Simulation summary

compound, symmetry, system, functional, remark, result, observed
Sc₂GaAlO₆, "R3, no. 146", -, GGA-PBEsol, -, modulus of rigidity (Hill average) 87.49 GPa; Hill-averaged Young's modulus 227.4 GPa; elastic modulus C11 353.0 GPa; elastic modulus C12 176.1 GPa; elastic modulus C13 109.4 GPa, -
Fe₁₃Mn₃, "P4/mmm, no. 123", -, PET-OMat-S (machine-learned potential), -, modulus of rigidity (Hill average) 82.67 GPa; Hill-averaged Young's modulus 209.6 GPa; elastic modulus C11 224.9 GPa; elastic modulus C12 114.6 GPa; elastic modulus C13 113.7 GPa; elastic modulus C33 220.9 GPa, -
AlSb, F-43m, -, rSCAN, -, modulus of rigidity (Hill average) 32.88 GPa; Hill-averaged Young's modulus 82.45 GPa; elastic modulus C11 86.54 GPa; elastic modulus C12 40.41 GPa; elastic modulus C44 41.70 GPa, "shear modulus = 31.9 GPa, Young's modulus = 79.4 GPa (zincblende, isotropic polycrystal average), C11 = 87.69 GPa (zinc blende, 300 K), C12 = 44.3 GPa (cubic ZnS structure), C44 = 40.76 GPa (zinc blende, 300 K)"
α′-Ag₃In, "Pm3̄m, no. 221", -, PET-MAD-S 1.6 (machine-learned potential), -, modulus of rigidity (Hill average) 20.78 GPa; Hill-averaged Young's modulus 56.95 GPa; elastic modulus C11 88.17 GPa; elastic modulus C12 65.52 GPa; elastic modulus C44 31.18 GPa, "Ag3In (alloy, P63/mmc): Young's modulus = 82.3 GPa (303 K, nanoindentation)"
PtP2, C2/c, -, GGA-PBEsol, doubtful, modulus of rigidity (Hill average) 75.57 GPa; Hill-averaged Young's modulus 192.8 GPa; Poisson's ratio from the Hill-averaged bulk and shear moduli 0.275; polycrystalline longitudinal sound velocity 5.313 km s⁻¹; shear sound speed (polycrystalline) 2.958 km s⁻¹; Debye temperature derived from elastic moduli 385.4 K, -
MoFeSn, "P6₃/mmc, no. 194", -, PET-OMat-S (machine-learned potential), -, modulus of rigidity (Hill average) 37.99 GPa; Hill-averaged Young's modulus 105.0 GPa; Poisson's ratio from the Hill-averaged bulk and shear moduli 0.382; polycrystalline longitudinal sound velocity 4.574 km s⁻¹; shear sound speed (polycrystalline) 2.000 km s⁻¹; Debye temperature derived from elastic moduli 268.2 K, -
AgWO₃, "Pm3̄m, no. 221", -, GGA-PBEsol, -, modulus of rigidity (Hill average) 59.90 GPa; Hill-averaged Young's modulus 166.1 GPa; elastic modulus C11 472.6 GPa; elastic modulus C12 128.6 GPa; elastic modulus C44 24.01 GPa; Poisson's ratio from the Hill-averaged bulk and shear moduli 0.386, -
HgTlAlTe₄, "I4̄, no. 82", -, PET-OMAD-S (machine-learned potential), -, modulus of rigidity (Hill average) 13.65 GPa; Hill-averaged Young's modulus 35.05 GPa; elastic modulus C11 39.42 GPa; elastic modulus C12 24.79 GPa; elastic modulus C13 19.99 GPa; elastic modulus C33 35.84 GPa, -
Ag₄SrP₂, "R3̄m, no. 166", -, MACE-MPA-0 (machine-learned potential), -, modulus of rigidity (Hill average) 19.84 GPa; Hill-averaged Young's modulus 54.06 GPa; elastic modulus C11 112.6 GPa; elastic modulus C12 68.15 GPa; elastic modulus C13 37.46 GPa; elastic modulus C33 90.76 GPa, -
GaP, "P6₃/mmc, no. 194", -, rev-vdW-DF2, -, modulus of rigidity (Hill average) 15.56 GPa; Hill-averaged Young's modulus 41.16 GPa; elastic modulus C11 172.1 GPa; elastic modulus C12 97.35 GPa; elastic modulus C13 2.02 GPa, "GaP (F-43m): shear modulus = 56.5 GPa, Young's modulus = 142 GPa"
In₃PAsBi, "Pm, no. 6", -, MACE-MPA-0 (machine-learned potential), -, modulus of rigidity (Hill average) 13.95 GPa; Hill-averaged Young's modulus 37.93 GPa; Poisson's ratio from the Hill-averaged bulk and shear moduli 0.360; polycrystalline longitudinal sound velocity 3.330 km s⁻¹; shear sound speed (polycrystalline) 1.558 km s⁻¹; Debye temperature derived from elastic moduli 164.9 K, -
NbAs₂, "C2/m, no. 12", initial space group C2/m, PET-MAD-S 1.6 (machine-learned potential), -, modulus of rigidity (Hill average) 72.74 GPa; Hill-averaged Young's modulus 179.1 GPa, -
Y₂PCl₃, "P4/mmm, no. 123", -, PET-MAD-S 1.6 (machine-learned potential), -, modulus of rigidity (Hill average) 32.21 GPa; Hill-averaged Young's modulus 81.63 GPa; elastic modulus C11 138.9 GPa; elastic modulus C12 21.30 GPa; elastic modulus C13 3.98 GPa; elastic modulus C33 192.3 GPa, -
α-quartz SiO₂, -, -, BKS (force field), -, modulus of rigidity (Hill average) 41.34 GPa; Hill-averaged Young's modulus 92.68 GPa; total energy with respect to the P3121 structure 0.00 meV per atom; Poisson's ratio from the Hill-averaged bulk and shear moduli 0.121; polycrystalline longitudinal sound velocity 6.056 km s⁻¹; shear sound speed (polycrystalline) 3.976 km s⁻¹, "shear modulus = 29.47 GPa (quartz, single crystal, effective shear modulus of the quartz crystal microbalance plate, not an isotropic average), Young's modulus = 76 GPa (quartz, single crystal, whisker, tensile along whisker axis), Poisson's ratio = 0.08 (α-quartz, isotropic average), longitudinal speed of sound = 5900 m/s (quartz), transverse speed of sound = 3.94 km/s (α-quartz)"
In3PAs2, I-4m2, -, DFT-LDA, -, modulus of rigidity (Hill average) 29.52 GPa; Hill-averaged Young's modulus 76.64 GPa; elastic modulus C11 109.1 GPa; elastic modulus C12 30.56 GPa; elastic modulus C13 50.43 GPa; elastic modulus C33 88.51 GPa, -
rock-salt GeS, -, -, GGA-PBEsol, -, modulus of rigidity (Hill average) 53.68 GPa; Hill-averaged Young's modulus 129.1 GPa; elastic modulus C11 199.4 GPa; elastic modulus C12 8.94 GPa; elastic modulus C44 35.84 GPa; Poisson's ratio from the Hill-averaged bulk and shear moduli 0.203, -